DFT results

compound  symmetry  case  method  remark  ω_max(Γ) [cm-1]  measured
tetragonal Al6BGaP8  P-42m  -  PET-OMAD-S (machine-learned potential)  without LO-TO splitting  595  -
hexagonal ordered Ge0.75Si0.25  P-6m2  -1% strain applied along the [0001] axis  LDA  without LO-TO splitting  472  -
cubic CoN  F-43m  -3.6% strain applied along the [111] axis  PET-OMAD-S (machine-learned potential)  without LO-TO splitting  643  -
trigonal CdMgS3Zn  P3m1  -  PBEsol  without LO-TO splitting  366  -
trigonal ordered CdSe0.75Te0.25  P3m1  +3% strain applied along the [0001] axis  r2SCAN  without LO-TO splitting  189  -
orthorhombic AuCu3Sn4  Pmma  -  PET-MAD-S 1.6 (machine-learned potential)  without LO-TO splitting  235  -
cubic LaPt2Ti  Fm-3m  -  PBE  not the ground state; without LO-TO splitting  151  -
cubic AuCu2In  F-43m  pressure: 16 GPa  PBEsol  without LO-TO splitting  204  -
SbB2N3  Cm  -  MACE-MPA-0 (machine-learned potential)  without LO-TO splitting  1019  -
WMo3S5Se3  Pm  +4.5% shear strain between [010] and [001]  PET-OMat-S+D3(BJ) (machine-learned potential)  without LO-TO splitting  445  -
rhombohedral ordered GaTe0.5Se0.5  R3m  +2% isotropic strain within the (0001) plane  SevenNet-0+D3(BJ) (machine-learned potential)  without LO-TO splitting  257  -
trigonal ordered Sc0.5In0.5N  P3m1  -  PET-MAD-S 1.6 (machine-learned potential)  without LO-TO splitting  557  -
β-Si3N4  P63/m  at 16 GPa  PBE  without LO-TO splitting  1114  Si3N4 (beta, P63/m) at ambient pressure: highest zone-centre phonon 1045 cm⁻¹ (ceramic, 300 K, micro-Raman)
monoclinic CoPt3Si4Zr4  Pm  -  SevenNet-l3i5 (machine-learned potential)  without LO-TO splitting  354  -
cubic C  Fd-3m  +1% biaxial (111) strain at constant perpendicular cell length  AIREBO (force field)  without LO-TO splitting  1612  unstrained C (diamond, Fd-3m): highest zone-centre phonon 1332 cm⁻¹ (single crystal, T2g, Raman)
monoclinic CrCuOS  Pm  -  PBEsol  without LO-TO splitting  557  -